TiSnS4 (space group P2221, No. 17) by DFT (PBEsol) => isotropic aggregate VS 1.657 km/s, elastic Debye temperature θD 185.7 K
AlZrSiN (space group P63mc, No. 186) by SCAN+rVV10 => DOS within ~0.2 eV of EF 0.557 states/eV per atom
YCd2AsO6 (space group R3) by DFT (PBEsol) => bulk modulus B0 158 GPa
CdY2SiO6 (space group R-3), on the lattice of CdLa2SiO6 by GW (G0W0 from PBEsol) => computed direct band gap 5.077 eV
1T-PdSe2 (space group P-3m1) by BEEF-vdW => V/N 21.3 Å³ per atom; vs measured: PdSe2 (Pbca): volume = 21.20 Å³/atom (diffraction)
ScHf2Zr2 (space group C2/m) by DFT (r2SCAN) => V/N 23.0 Å³ per atom
Nb4Ru (space group R-3m) by MS0 => V/N 16.8 Å³ per atom
SrH2CdO2Cl2 (space group P3m1, No. 156) by hybrid DFT (HSE06) => min. optical phonon freq. at Γ (imag. as negative) 38.53 1/cm
CdWS4 (space group I41/a) by vdW-DF2 (remark: doubtful: it relaxed to a cell whose proportions differ from the given one's by over 8%) => V/N 28.7 Å³ per atom
CdPbF6 (space group R-3, No. 148), constrained to the MgPbF6 lattice by DD-r2SCANH => computed band gap Eg 6.84 eV
Cu2CdSiS4 (space group Pmn21), +0.75% uniaxial strain along [010] by M05-2X => computed direct band gap 5.055 eV; vs measured: unstrained Cu2CdSiS4 (orthorhombic, Pmn21): band gap = 2.45 eV
RbAlSi (space group P63/mmc) by rSCAN => computed band gap Eg 0.42 eV